- (100) CoRuSi₂ surface (P2₁, #4), 9.2 Å thick: PBE mean nearest-neighbor separation 2.316 Å, film thickness t from the outermost nuclear positions 8.003 Å, minimum atomic pair distance r_min 2.300 Å
- Sr2InSbN4 (C2/m), (100) surface, 5.8 Å film: MACE-MPA-0 (machine-learned potential) E_surf 1.37 J/m^2
- beta-Sn (I41/amd), (100) surface, 5.9 Å film: LDA N(E) within ~0.2 eV of E_F 0.660 states/eV per atom
- (112̄0) ordered HgS₀.₅Te₀.₅ surface (R3m, #160), 4.4 Å thick: LDA E_surf 0.20 J/m^2
- Hf3Zr2TiN6 (C2/m), (100) surface, 4.7 Å film: PBEsol theoretical bandgap energy 0.00 eV
- zinc-blende gallium nitride (F4̄3m, #216): PBE+D3 cell volume per atom 11.7 Å3/atom [lab value: GaN (P63mc): volume 11.52 Å³/atom (diffraction)]
- ordered Sr₃Al₀.₅Ga₀.₅N₃ (P6̄, #174): PW91 hole conductivity effective mass (directional harmonic mean) 1.465 mₑ
- (100) alpha-gallium surface, 9.1 Å thick: BLYP (remark: doubtful: it includes the strain energy of another functional's geometry) E_surf 0.15 J/m^2 [lab value: Ga (Cmce): mean surface energy 0.77 J/m² (293 K)]